First-principles data

With r2SCAN meta-GGA, we obtain for LiTaS3 (C2/m) a volume of 20.4 Å³/atom.

Calculations on MoSeCl3 (C2/c) with DFT (PBE) yield a calculated band gap of 1.04 eV.

With PBE0, we obtain for BeP2O6 (Fdd2) an energy above competing phases of -107 meV/atom.

Calculations on AgVOF5 (Imm2) with r2SCAN+rVV10 yield a formation energy of -2.27 eV/atom.

With r2SCAN meta-GGA, we obtain for ScBeSi (I4_1md) a calculated band gap of 0.00 eV.

Calculations on KAgReCl6 (P4_2/mmc) with r2SCAN meta-GGA yield a calculated least direct gap of 1.50 eV.

As measured, LiF (Fm-3m) has a volume of 8.17 Å³/atom (diffraction). Calculations on LiF (P-6m2) with r2SCAN meta-GGA yield a volume of 8.0 Å³/atom.

With a test of r2SCAN's magnetic order (no splitting calculated), we obtain for Li2MnOSe (P4/mbm) a mean altermagnetic splitting in HSE06 of 0.000 eV.

With r2SCAN meta-GGA, we obtain for Na3CuFeO4 (C222_1) a volume of 12.7 Å³/atom.

Calculations on CuFeCl4 (P-42c) with r2SCAN+U yield a formation energy of -0.92 eV/atom.

Calculations on NiMn2O4 (Imma) with PBE+U yield a calculated least direct gap of 0.77 eV.

With r2SCAN+rVV10, we obtain for LaBi2O4I (P4/mmm) a formation energy of -2.11 eV/atom.

With DFT (PBE), we obtain for cubic GeTe a calculated least direct gap of 0.38 eV.

With r2SCAN meta-GGA, we obtain for α-MgSO4 a calculated least direct gap of 6.66 eV.

With HSE06 hybrid DFT, we obtain for Mg4ReN5 (I4) a calculated least direct gap of 2.34 eV.

With r2SCAN meta-GGA, we obtain for Cr2TeS2 (P-1) (remark: the magnetic order is undecided) a magnetic moment of 1.21 μB/atom.

Calculations on RbCaAs (F-43m) with HSE06 hybrid DFT yield a calculated band gap of 2.42 eV.

As measured, Ca2PbO4 (Pbam) has a volume of 13.73 Å³/atom (diffraction). With r2SCAN+rVV10, we obtain for Ca2PbO4 (Pbam) a volume of 13.7 Å³/atom.

With PBEsol, harmonic, we obtain for La2ThO5 (R-3m) (element: Th) a lowest optical phonon at Γ (negative if imaginary) by PBEsol of 86 cm⁻¹, a highest phonon at Γ without the LO shift by PBEsol of 533 cm⁻¹, a lowest phonon among the waves that double the cell (negative if imaginary) by PBEsol of 43 cm⁻¹, a most imaginary phonon (negative, or 0 if there is none) by PBEsol of 0 cm⁻¹, a top of the phonon spectrum by PBEsol of 572 cm⁻¹ and a mean phonon frequency by PBEsol of 273 cm⁻¹.

With r2SCAN meta-GGA, we obtain for Cs4Pb2Sn3 (P2_1) a magnetic moment of 0.00 μB/atom.

Calculations on KCdP (P4/nmm) with r2SCAN meta-GGA yield a density of 3.91 g/cm³, an energy above competing phases of -92 meV/atom and a cohesive energy of 2.25 eV/atom.

With r2SCAN+U, we obtain for Li5Al3Mo2O10 (C2/m) a largest atomic moment of 1.65 μB, a magnetisation of 0.00 T and a lead of parallel spins over the best other order of -457 meV per magnetic atom.

With r2SCAN meta-GGA, we obtain for K4Ge2Os2O11 (R-3m) a largest atomic moment of 1.01 μB, a magnetisation of 0.00 T and a lead of parallel spins over the best other order of -243 meV per magnetic atom.

With r2SCAN+rVV10, we obtain for KCoO2 (P4/nmm) a formation energy of -1.50 eV/atom.